Relaxed structures from a DFT study of Y on W's site in WS2 (P63/mmc)

They can include metastable forms and reference structures, such as a clean host or a free molecule. Learned potentials proposed many of the starting structures, and made any amorphous part.

A periodic cell (S36W17Y, net moment 1 μB), relaxed in HSE06:
54
Lattice="9.5115 0 0 4.7557 8.2372 0 0 0 12.4942" pbc="T T T"
S 1.767 0.811 1.526
S 7.787 0.828 1.525
S 9.521 3.844 1.529
S 7.969 6.411 1.537
S 11.088 6.421 1.548
S 4.777 0.905 1.553
S 3.167 3.652 1.594
S 6.355 3.666 1.587
S 4.772 6.433 1.595
W 3.249 1.786 3.121
W 6.294 1.81 3.12
Y 9.525 1.815 3.129
W 4.756 4.58 3.12
W 7.923 4.645 3.12
W 11.087 4.655 3.12
W 6.442 7.258 3.119
W 9.519 7.319 3.119
W 12.62 7.286 3.119
S 3.167 3.652 4.646
S 4.772 6.432 4.644
S 1.773 0.807 4.719
S 7.781 0.823 4.72
S 4.778 0.903 4.687
S 6.354 3.667 4.653
S 9.521 3.85 4.716
S 7.969 6.411 4.702
S 11.089 6.421 4.69
S 3.171 1.83 7.821
S 6.341 1.831 7.82
S 9.512 1.83 7.819
S 4.755 4.576 7.82
S 7.926 4.576 7.82
S 11.097 4.577 7.82
S 6.341 7.322 7.822
S 9.512 7.324 7.821
S 12.681 7.323 7.82
W 1.59 0.921 9.368
W 4.761 0.922 9.368
W 7.931 0.921 9.368
W 3.175 3.666 9.368
W 6.345 3.666 9.368
W 9.517 3.666 9.367
W 4.76 6.412 9.367
W 7.931 6.412 9.368
W 11.102 6.412 9.367
S 3.17 1.832 10.916
S 6.341 1.831 10.916
S 9.511 1.832 10.916
S 4.755 4.577 10.915
S 7.926 4.577 10.914
S 11.096 4.578 10.915
S 6.34 7.322 10.914
S 9.512 7.323 10.914
S 12.681 7.323 10.915

A periodic cell (S36W17Y, charge -1), relaxed in HSE06 with forces of up to 0.12 eV/Å left:
54
Lattice="9.5115 0 0 4.7557 8.2372 0 0 0 12.4942" pbc="T T T"
S 1.743 0.826 1.526
S 7.765 0.825 1.517
S 9.511 3.843 1.527
S 4.754 0.908 1.563
S 3.172 3.666 1.584
S 6.354 3.664 1.585
S 4.761 6.425 1.587
S 7.948 6.418 1.554
S 11.084 6.412 1.559
W 3.21 1.808 3.119
W 6.285 1.809 3.119
Y 9.495 1.818 3.115
W 4.759 4.581 3.118
W 7.929 4.642 3.119
W 11.093 4.623 3.119
W 6.402 7.289 3.117
W 9.508 7.318 3.119
W 12.63 7.284 3.118
S 4.763 6.424 4.648
S 1.74 0.826 4.708
S 7.769 0.825 4.717
S 4.755 0.907 4.676
S 3.174 3.666 4.653
S 6.354 3.664 4.651
S 9.511 3.839 4.708
S 7.946 6.418 4.683
S 11.086 6.41 4.679
S 3.171 1.83 7.819
S 6.342 1.83 7.819
S 9.512 1.83 7.819
S 4.756 4.576 7.82
S 7.926 4.576 7.82
S 11.097 4.576 7.819
S 6.342 7.322 7.821
S 9.513 7.323 7.82
S 12.682 7.323 7.819
W 1.59 0.92 9.37
W 4.76 0.921 9.369
W 7.931 0.92 9.37
W 3.175 3.665 9.369
W 6.346 3.665 9.37
W 9.516 3.666 9.368
W 4.76 6.411 9.369
W 7.931 6.411 9.369
W 11.102 6.411 9.369
S 3.171 1.831 10.92
S 6.341 1.83 10.92
S 9.512 1.832 10.919
S 4.755 4.577 10.919
S 7.927 4.577 10.918
S 11.097 4.578 10.919
S 6.341 7.323 10.919
S 9.513 7.323 10.918
S 12.682 7.323 10.919

A periodic cell (S36W17Y, charge -2, net moment 1 μB), relaxed in HSE06 with forces of up to 0.10 eV/Å left:
54
Lattice="9.5115 0 0 4.7557 8.2372 0 0 0 12.4942" pbc="T T T"
S 1.735 0.834 1.511
S 7.773 0.83 1.505
S 9.513 3.833 1.513
S 4.756 0.908 1.554
S 3.172 3.665 1.586
S 6.353 3.664 1.586
S 4.762 6.421 1.587
S 7.944 6.418 1.559
S 11.086 6.414 1.554
W 3.213 1.806 3.119
W 6.285 1.809 3.119
Y 9.498 1.819 3.117
W 4.758 4.58 3.119
W 7.928 4.633 3.119
W 11.094 4.625 3.119
W 6.392 7.293 3.119
W 9.51 7.322 3.119
W 12.633 7.284 3.119
S 1.734 0.833 4.725
S 7.775 0.829 4.731
S 4.756 0.907 4.684
S 3.172 3.665 4.652
S 6.353 3.664 4.651
S 9.513 3.831 4.724
S 4.762 6.421 4.651
S 7.944 6.418 4.679
S 11.087 6.413 4.684
S 3.171 1.831 7.817
S 6.341 1.831 7.817
S 9.512 1.831 7.817
S 4.756 4.577 7.816
S 7.926 4.576 7.818
S 11.097 4.577 7.817
S 6.341 7.323 7.818
S 9.512 7.323 7.818
S 12.682 7.324 7.816
W 1.59 0.92 9.369
W 4.76 0.921 9.369
W 7.931 0.92 9.369
W 3.175 3.665 9.369
W 6.345 3.665 9.369
W 9.516 3.666 9.369
W 4.76 6.41 9.368
W 7.93 6.411 9.369
W 11.102 6.41 9.368
S 3.171 1.831 10.921
S 6.342 1.83 10.921
S 9.512 1.831 10.921
S 4.756 4.577 10.921
S 7.926 4.576 10.919
S 11.097 4.577 10.92
S 6.341 7.322 10.92
S 9.513 7.322 10.919
S 12.682 7.323 10.92

A periodic cell (S36W17Y, charge -3), relaxed in HSE06:
54
Lattice="9.5115 0 0 4.7557 8.2372 0 0 0 12.4942" pbc="T T T"
S 1.729 0.841 1.495
S 7.785 0.838 1.49
S 4.76 0.909 1.549
S 9.517 3.824 1.495
S 3.17 3.663 1.587
S 6.346 3.666 1.584
S 4.761 6.414 1.586
S 7.936 6.415 1.571
S 11.091 6.418 1.554
W 3.218 1.807 3.12
W 6.286 1.814 3.118
Y 9.501 1.822 3.118
W 4.756 4.578 3.119
W 7.923 4.615 3.118
W 11.097 4.627 3.119
W 6.373 7.298 3.12
W 9.513 7.325 3.119
W 12.641 7.285 3.12
S 1.729 0.841 4.744
S 7.787 0.837 4.747
S 4.761 0.908 4.689
S 3.17 3.663 4.652
S 6.347 3.666 4.652
S 9.517 3.823 4.742
S 4.76 6.413 4.654
S 7.936 6.414 4.668
S 11.091 6.417 4.685
S 3.171 1.831 7.817
S 6.342 1.831 7.817
S 9.512 1.832 7.815
S 4.756 4.578 7.815
S 7.926 4.576 7.818
S 11.097 4.577 7.817
S 6.34 7.322 7.818
S 9.511 7.323 7.818
S 12.683 7.324 7.816
W 1.589 0.92 9.368
W 4.76 0.92 9.369
W 7.932 0.92 9.368
W 3.176 3.665 9.368
W 6.344 3.665 9.368
W 9.516 3.665 9.369
W 4.759 6.41 9.368
W 7.929 6.41 9.368
W 11.102 6.411 9.368
S 3.171 1.831 10.92
S 6.343 1.83 10.921
S 9.512 1.831 10.922
S 4.757 4.576 10.922
S 7.926 4.575 10.919
S 11.098 4.577 10.919
S 6.34 7.322 10.919
S 9.512 7.321 10.919
S 12.683 7.322 10.919

A periodic cell (S36W17Y, charge -1, net moment 2 μB), relaxed in HSE06:
54
Lattice="9.5115 0 0 4.7557 8.2372 0 0 0 12.4942" pbc="T T T"
S 1.752 0.823 1.51
S 7.781 0.834 1.514
S 4.77 0.898 1.541
S 9.514 3.853 1.511
S 7.946 6.418 1.542
S 11.085 6.433 1.544
S 3.144 3.648 1.6
S 6.346 3.664 1.589
S 4.758 6.415 1.59
W 3.247 1.769 3.12
W 6.285 1.805 3.12
Y 9.514 1.831 3.119
W 4.745 4.571 3.12
W 7.905 4.652 3.12
W 11.079 4.673 3.119
W 6.4 7.265 3.119
W 9.51 7.323 3.12
W 12.63 7.288 3.12
S 3.144 3.648 4.64
S 4.758 6.415 4.65
S 1.752 0.822 4.728
S 7.782 0.833 4.725
S 4.771 0.897 4.699
S 6.346 3.664 4.65
S 9.514 3.853 4.729
S 7.946 6.418 4.698
S 11.085 6.431 4.695
S 3.171 1.831 7.819
S 6.341 1.831 7.819
S 9.512 1.831 7.817
S 4.755 4.576 7.818
S 7.925 4.576 7.82
S 11.097 4.577 7.819
S 6.34 7.322 7.82
S 9.511 7.323 7.82
S 12.682 7.323 7.819
W 1.59 0.92 9.368
W 4.76 0.921 9.368
W 7.931 0.92 9.368
W 3.175 3.665 9.368
W 6.344 3.665 9.368
W 9.516 3.665 9.367
W 4.76 6.41 9.367
W 7.93 6.411 9.368
W 11.102 6.411 9.367
S 3.171 1.831 10.917
S 6.342 1.831 10.917
S 9.512 1.831 10.918
S 4.755 4.576 10.917
S 7.926 4.576 10.915
S 11.097 4.577 10.916
S 6.34 7.321 10.916
S 9.512 7.322 10.915
S 12.682 7.322 10.916

A periodic cell (S36W17Y, net moment 3 μB), relaxed in HSE06 with forces of up to 0.20 eV/Å left:
54
Lattice="9.5115 0 0 4.7557 8.2372 0 0 0 12.4942" pbc="T T T"
S 1.744 0.825 1.508
S 7.776 0.829 1.509
S 4.762 0.898 1.538
S 9.512 3.848 1.509
S 7.951 6.421 1.544
S 11.08 6.423 1.538
S 3.159 3.655 1.594
S 6.354 3.658 1.591
S 4.759 6.423 1.588
W 3.236 1.786 3.12
W 6.271 1.795 3.123
Y 9.509 1.828 3.118
W 4.755 4.577 3.119
W 7.922 4.652 3.121
W 11.09 4.655 3.118
W 6.404 7.279 3.117
W 9.514 7.326 3.119
W 12.616 7.279 3.115
S 3.158 3.658 4.644
S 6.355 3.659 4.649
S 4.758 6.423 4.648
S 1.745 0.825 4.729
S 7.775 0.831 4.728
S 4.76 0.897 4.703
S 9.511 3.846 4.729
S 7.948 6.424 4.694
S 11.082 6.425 4.699
S 3.172 1.83 7.822
S 6.341 1.829 7.822
S 9.512 1.83 7.819
S 4.756 4.575 7.82
S 7.926 4.575 7.821
S 11.097 4.575 7.82
S 6.341 7.321 7.822
S 9.511 7.322 7.823
S 12.683 7.323 7.82
W 1.59 0.92 9.369
W 4.761 0.921 9.37
W 7.932 0.92 9.368
W 3.176 3.666 9.368
W 6.345 3.665 9.368
W 9.516 3.666 9.368
W 4.76 6.411 9.368
W 7.93 6.41 9.368
W 11.102 6.411 9.367
S 3.169 1.831 10.917
S 6.343 1.831 10.917
S 9.511 1.832 10.917
S 4.755 4.578 10.916
S 7.925 4.577 10.915
S 11.097 4.578 10.915
S 6.341 7.323 10.916
S 9.511 7.321 10.914
S 12.681 7.323 10.915

A periodic cell (S36W17Y, charge +1, net moment 2 μB), relaxed in DD-RSH-CAM:
54
Lattice="9.5115 0 0 4.7557 8.2372 0 0 0 12.4942" pbc="T T T"
S 1.753 0.816 1.519
S 7.77 0.825 1.519
S 4.763 0.899 1.542
S 9.51 3.861 1.522
S 7.954 6.423 1.535
S 11.081 6.423 1.54
S 3.156 3.652 1.593
S 6.358 3.656 1.591
S 4.76 6.423 1.587
W 3.237 1.779 3.12
W 6.271 1.79 3.124
Y 9.509 1.828 3.119
W 4.756 4.575 3.119
W 7.918 4.67 3.122
W 11.085 4.662 3.119
W 6.415 7.267 3.116
W 9.512 7.324 3.119
W 12.613 7.28 3.114
S 3.153 3.656 4.646
S 4.758 6.425 4.649
S 1.754 0.817 4.718
S 7.769 0.827 4.72
S 4.76 0.898 4.699
S 6.358 3.659 4.651
S 9.508 3.861 4.719
S 7.951 6.428 4.703
S 11.083 6.426 4.697
S 3.172 1.828 7.822
S 6.34 1.828 7.822
S 9.512 1.829 7.819
S 4.756 4.574 7.82
S 7.926 4.575 7.82
S 11.096 4.574 7.819
S 6.341 7.32 7.822
S 9.511 7.322 7.821
S 12.682 7.322 7.82
W 1.591 0.92 9.369
W 4.761 0.92 9.37
W 7.932 0.92 9.368
W 3.175 3.666 9.368
W 6.346 3.666 9.368
W 9.517 3.666 9.367
W 4.761 6.412 9.368
W 7.931 6.411 9.368
W 11.102 6.412 9.366
S 3.168 1.831 10.917
S 6.341 1.831 10.916
S 9.51 1.832 10.917
S 4.754 4.577 10.915
S 7.925 4.577 10.914
S 11.095 4.578 10.914
S 6.34 7.322 10.915
S 9.511 7.321 10.915
S 12.679 7.322 10.914

A periodic cell (S36W17Y, net moment 1 μB), relaxed in DD-RSH-CAM:
54
Lattice="9.5115 0 0 4.7557 8.2372 0 0 0 12.4942" pbc="T T T"
S 1.767 0.81 1.523
S 7.788 0.828 1.522
S 9.521 3.844 1.526
S 7.969 6.41 1.535
S 11.09 6.422 1.548
S 4.777 0.906 1.552
S 3.167 3.652 1.591
S 6.355 3.667 1.584
S 4.773 6.433 1.591
W 3.246 1.787 3.121
W 6.298 1.812 3.12
Y 9.524 1.814 3.129
W 4.755 4.581 3.12
W 7.922 4.643 3.121
W 11.087 4.653 3.12
W 6.442 7.259 3.119
W 9.518 7.319 3.119
W 12.624 7.287 3.119
S 3.168 3.653 4.649
S 4.773 6.433 4.648
S 1.773 0.807 4.722
S 7.782 0.823 4.724
S 4.778 0.905 4.687
S 6.354 3.668 4.656
S 9.522 3.85 4.719
S 7.969 6.41 4.704
S 11.09 6.421 4.691
S 3.171 1.83 7.818
S 6.34 1.83 7.818
S 9.511 1.83 7.817
S 4.754 4.576 7.818
S 7.925 4.576 7.818
S 11.097 4.576 7.817
S 6.341 7.322 7.819
S 9.512 7.323 7.818
S 12.681 7.322 7.817
W 1.59 0.921 9.368
W 4.761 0.921 9.368
W 7.931 0.921 9.368
W 3.175 3.666 9.368
W 6.345 3.666 9.368
W 9.516 3.666 9.366
W 4.76 6.412 9.367
W 7.931 6.412 9.367
W 11.102 6.412 9.367
S 3.17 1.831 10.918
S 6.34 1.831 10.918
S 9.511 1.831 10.918
S 4.754 4.577 10.918
S 7.926 4.577 10.915
S 11.095 4.578 10.917
S 6.34 7.322 10.917
S 9.512 7.323 10.917
S 12.68 7.323 10.917

A periodic cell (S36W17Y, charge -1), relaxed in DD-RSH-CAM:
54
Lattice="9.5115 0 0 4.7557 8.2372 0 0 0 12.4942" pbc="T T T"
S 1.745 0.824 1.524
S 7.763 0.823 1.516
S 9.511 3.846 1.529
S 4.753 0.91 1.562
S 3.174 3.667 1.581
S 6.356 3.664 1.585
S 4.762 6.425 1.586
S 7.949 6.42 1.552
S 11.084 6.412 1.559
W 3.209 1.81 3.119
W 6.284 1.807 3.119
Y 9.497 1.816 3.116
W 4.759 4.58 3.119
W 7.927 4.647 3.119
W 11.097 4.624 3.119
W 6.403 7.284 3.118
W 9.508 7.321 3.119
W 12.628 7.282 3.119
S 1.743 0.823 4.711
S 7.766 0.823 4.72
S 4.753 0.909 4.677
S 3.175 3.666 4.657
S 6.356 3.663 4.653
S 9.511 3.843 4.709
S 4.763 6.425 4.651
S 7.948 6.42 4.686
S 11.085 6.41 4.679
S 3.171 1.83 7.817
S 6.341 1.83 7.817
S 9.512 1.83 7.816
S 4.756 4.576 7.817
S 7.926 4.576 7.818
S 11.097 4.576 7.817
S 6.341 7.322 7.819
S 9.512 7.323 7.817
S 12.681 7.322 7.817
W 1.59 0.92 9.369
W 4.76 0.92 9.369
W 7.931 0.92 9.369
W 3.175 3.665 9.369
W 6.345 3.665 9.369
W 9.516 3.665 9.368
W 4.76 6.411 9.368
W 7.931 6.411 9.369
W 11.102 6.411 9.368
S 3.17 1.831 10.921
S 6.34 1.83 10.921
S 9.511 1.831 10.921
S 4.755 4.576 10.92
S 7.926 4.577 10.919
S 11.097 4.577 10.92
S 6.34 7.322 10.92
S 9.512 7.323 10.92
S 12.681 7.322 10.92

A periodic cell (S36W17Y, charge -2, net moment 1 μB), relaxed in DD-RSH-CAM:
54
Lattice="9.5115 0 0 4.7557 8.2372 0 0 0 12.4942" pbc="T T T"
S 1.735 0.834 1.512
S 7.774 0.831 1.507
S 9.514 3.833 1.515
S 4.756 0.909 1.555
S 3.172 3.665 1.587
S 6.353 3.665 1.587
S 4.762 6.422 1.589
S 7.944 6.418 1.561
S 11.086 6.414 1.556
W 3.213 1.807 3.119
W 6.285 1.809 3.119
Y 9.499 1.819 3.117
W 4.758 4.58 3.119
W 7.928 4.633 3.119
W 11.094 4.626 3.119
W 6.392 7.293 3.119
W 9.511 7.322 3.119
W 12.633 7.285 3.119
S 6.353 3.664 4.649
S 4.763 6.421 4.649
S 1.735 0.833 4.723
S 7.776 0.83 4.73
S 4.756 0.907 4.683
S 3.173 3.665 4.65
S 9.514 3.831 4.723
S 7.944 6.418 4.677
S 11.088 6.413 4.682
S 3.171 1.831 7.819
S 6.341 1.83 7.819
S 9.512 1.831 7.818
S 4.756 4.577 7.818
S 7.926 4.576 7.819
S 11.096 4.576 7.818
S 6.34 7.322 7.82
S 9.511 7.323 7.819
S 12.682 7.323 7.818
W 1.59 0.92 9.369
W 4.76 0.921 9.369
W 7.931 0.92 9.369
W 3.175 3.665 9.369
W 6.344 3.665 9.369
W 9.516 3.665 9.369
W 4.759 6.41 9.368
W 7.93 6.41 9.369
W 11.102 6.41 9.368
S 3.17 1.83 10.919
S 6.342 1.83 10.919
S 9.512 1.831 10.919
S 4.756 4.576 10.919
S 7.926 4.576 10.917
S 11.097 4.577 10.918
S 6.34 7.322 10.918
S 9.512 7.322 10.918
S 12.682 7.322 10.918

A periodic cell (S36W17Y, charge -3), relaxed in DD-RSH-CAM:
54
Lattice="9.5115 0 0 4.7557 8.2372 0 0 0 12.4942" pbc="T T T"
S 1.729 0.842 1.493
S 7.786 0.838 1.488
S 4.761 0.909 1.546
S 9.517 3.825 1.493
S 3.17 3.663 1.585
S 6.348 3.665 1.583
S 4.761 6.416 1.585
S 7.937 6.415 1.569
S 11.091 6.419 1.551
W 3.218 1.805 3.12
W 6.286 1.812 3.118
Y 9.502 1.822 3.118
W 4.756 4.578 3.119
W 7.925 4.616 3.118
W 11.095 4.628 3.118
W 6.375 7.299 3.12
W 9.513 7.325 3.119
W 12.639 7.286 3.12
S 1.729 0.841 4.746
S 4.762 0.908 4.692
S 3.17 3.663 4.653
S 6.349 3.666 4.653
S 9.517 3.823 4.744
S 4.76 6.415 4.656
S 7.937 6.414 4.67
S 11.091 6.417 4.688
S 7.787 0.837 4.75
S 3.171 1.831 7.814
S 6.341 1.831 7.814
S 9.511 1.831 7.812
S 4.756 4.577 7.811
S 7.925 4.576 7.815
S 11.097 4.577 7.814
S 6.339 7.322 7.815
S 9.511 7.323 7.815
S 12.682 7.324 7.813
W 1.589 0.92 9.368
W 4.76 0.92 9.369
W 7.931 0.92 9.368
W 3.176 3.665 9.368
W 6.343 3.664 9.368
W 9.516 3.665 9.369
W 4.759 6.409 9.368
W 7.929 6.41 9.368
W 11.102 6.411 9.367
S 3.171 1.83 10.923
S 6.343 1.83 10.923
S 9.512 1.83 10.925
S 4.757 4.576 10.925
S 7.925 4.575 10.921
S 11.098 4.577 10.922
S 6.34 7.322 10.921
S 9.512 7.321 10.922
S 12.683 7.322 10.922

A periodic cell (S36W17Y, charge -1, net moment 2 μB), relaxed in DD-RSH-CAM:
54
Lattice="9.5115 0 0 4.7557 8.2372 0 0 0 12.4942" pbc="T T T"
S 1.752 0.823 1.507
S 7.782 0.835 1.51
S 4.77 0.899 1.54
S 9.514 3.854 1.508
S 7.945 6.418 1.54
S 11.085 6.433 1.542
S 3.145 3.649 1.596
S 6.347 3.665 1.586
S 4.759 6.415 1.587
W 3.245 1.769 3.12
W 6.286 1.806 3.12
Y 9.514 1.831 3.119
W 4.744 4.571 3.12
W 7.907 4.651 3.12
W 11.078 4.671 3.119
W 6.399 7.267 3.119
W 9.509 7.323 3.12
W 12.632 7.289 3.12
S 3.145 3.649 4.643
S 1.752 0.823 4.732
S 7.783 0.834 4.729
S 4.771 0.898 4.7
S 6.347 3.664 4.653
S 9.514 3.853 4.732
S 4.759 6.415 4.652
S 7.945 6.418 4.699
S 11.086 6.432 4.697
S 3.171 1.831 7.817
S 6.341 1.831 7.817
S 9.511 1.83 7.815
S 4.754 4.576 7.815
S 7.925 4.576 7.817
S 11.097 4.576 7.817
S 6.34 7.322 7.818
S 9.511 7.323 7.817
S 12.682 7.322 7.816
W 1.589 0.92 9.368
W 4.76 0.92 9.368
W 7.931 0.92 9.368
W 3.175 3.665 9.368
W 6.344 3.665 9.368
W 9.516 3.665 9.367
W 4.759 6.41 9.367
W 7.93 6.411 9.368
W 11.102 6.411 9.367
S 3.17 1.831 10.919
S 6.341 1.831 10.919
S 9.511 1.83 10.921
S 4.755 4.576 10.92
S 7.925 4.575 10.917
S 11.097 4.576 10.918
S 6.34 7.321 10.918
S 9.512 7.321 10.918
S 12.682 7.322 10.918

A periodic cell (S36W17Y, net moment 3 μB), relaxed in DD-RSH-CAM:
54
Lattice="9.5115 0 0 4.7557 8.2372 0 0 0 12.4942" pbc="T T T"
S 1.746 0.826 1.504
S 7.777 0.831 1.506
S 4.762 0.898 1.537
S 9.513 3.85 1.505
S 7.949 6.422 1.545
S 11.081 6.425 1.537
S 3.158 3.655 1.59
S 6.355 3.658 1.589
S 4.758 6.423 1.588
W 3.238 1.784 3.12
W 6.269 1.789 3.122
Y 9.509 1.829 3.119
W 4.753 4.575 3.119
W 7.925 4.655 3.12
W 11.09 4.659 3.119
W 6.408 7.281 3.118
W 9.514 7.326 3.12
W 12.611 7.28 3.117
S 3.157 3.657 4.649
S 4.758 6.423 4.65
S 1.747 0.826 4.734
S 7.777 0.831 4.732
S 4.761 0.896 4.704
S 6.355 3.658 4.651
S 9.513 3.849 4.734
S 7.948 6.423 4.694
S 11.083 6.425 4.701
S 3.172 1.83 7.819
S 6.34 1.83 7.819
S 9.511 1.83 7.816
S 4.756 4.575 7.816
S 7.925 4.576 7.818
S 11.097 4.575 7.818
S 6.34 7.321 7.819
S 9.51 7.322 7.819
S 12.683 7.322 7.818
W 1.59 0.92 9.368
W 4.76 0.92 9.369
W 7.932 0.92 9.368
W 3.176 3.666 9.368
W 6.345 3.666 9.368
W 9.516 3.665 9.367
W 4.76 6.41 9.368
W 7.93 6.411 9.368
W 11.102 6.411 9.367
S 3.169 1.831 10.918
S 6.342 1.831 10.918
S 9.511 1.831 10.92
S 4.755 4.577 10.919
S 7.925 4.576 10.916
S 11.097 4.577 10.916
S 6.34 7.321 10.917
S 9.511 7.321 10.917
S 12.681 7.322 10.917
